DFT results

| formula | symmetry | system | measured | theory | result |
|---|---|---|---|---|---|
| Ag16ZnBe7Ge8S32 | I-4 | - | - | Slack's formula on r²SCAN's elastic constants | κL (Slack, 300 K) 0.4 W/m·K |
| mixed-valence perovskite CsAuI3 | - | - | band gap 1.06 eV (powder, optical absorption edge) | HSE06 | calculated E_gap 0.77 eV |
| PdZn3 | I4/mmm | V(Pd)^{×} defect | - | r²SCAN with the RPA's correction | RPA-corrected palladium vacancy formation energy 2.32 eV |
| NaAsS2 | P21/c | - | volume 23.13 Å³/atom (diffraction) | r2SCAN | V/N 23.6 A^3/atom |
| Nb3Se4 | P63/m | - | - | r²SCAN+rVV10 | elongation of the Wulff shape 1.25; ECS flatness 1; largest {hkl} Wulff area fraction 55 %; average surface energy of the equilibrium crystal shape 0.865 J/m2; formation energy of a 5 nm nanoparticle -0.880 eV/atom; sphericity of the Wulff shape 0.93 |
| SrNd2Al2O7 | I4/mmm | - | - | the study of doping limits (r²SCAN, against HSE06's band edges) | E_CBM − E_pin for n-type doping 0.24 eV; VBM-referenced Fermi energy at the hole-doping limit 1.25 eV |
| BiGa3Te2 | I4/mmm | - | - | r²SCAN+rVV10 | K0 56 GPa |
| LiSnCl3 | R3c | - | - | HSE06 | calculated smallest direct band-gap energy Eg,dir 4.65 eV; calculated band gap in the presence of spin-orbit coupling 4.54 eV |
| Y5UN6 | C2/m | - | - | r2SCAN | K0 175 GPa |
| ZrZnAl2 | P4/mmm | (111)-oriented surface | - | r2SCAN | work function 4.44 eV |
| BiPdS | P213 | (210)-oriented surface | - | RPBE | work function 4.45 eV |
| Zr2I3Br | Pmn21 | - | - | r2SCAN | V/N 32.6 A^3/atom |
| B2 FeCo | Pm-3m | - | - | r²SCAN with the RPA's correction | mean energy of a vacancy set including the random-phase approximation correction 1.74 eV |
| Zr5CuBi3 | P63/mcm | - | - | r2SCAN | mass density 9.66 g/cm³; E_hull (compound itself excluded from the hull) -67 meV/atom; crystal binding energy relative to isolated atoms 4.83 eV/atom; DOS(EF) 0.50 per eV per atom |
| Li6ZnGa2 | Cmcm | - | - | r2SCAN | mass density 2.97 g/cm³; E_hull (compound itself excluded from the hull) 5 meV/atom; crystal binding energy relative to isolated atoms 2.10 eV/atom; DOS(EF) 0.30 per eV per atom |
| GeSiS4 | P21/c | (100) surface | - | r²SCAN+rVV10 | surface energy γ 0.13 J/m2 |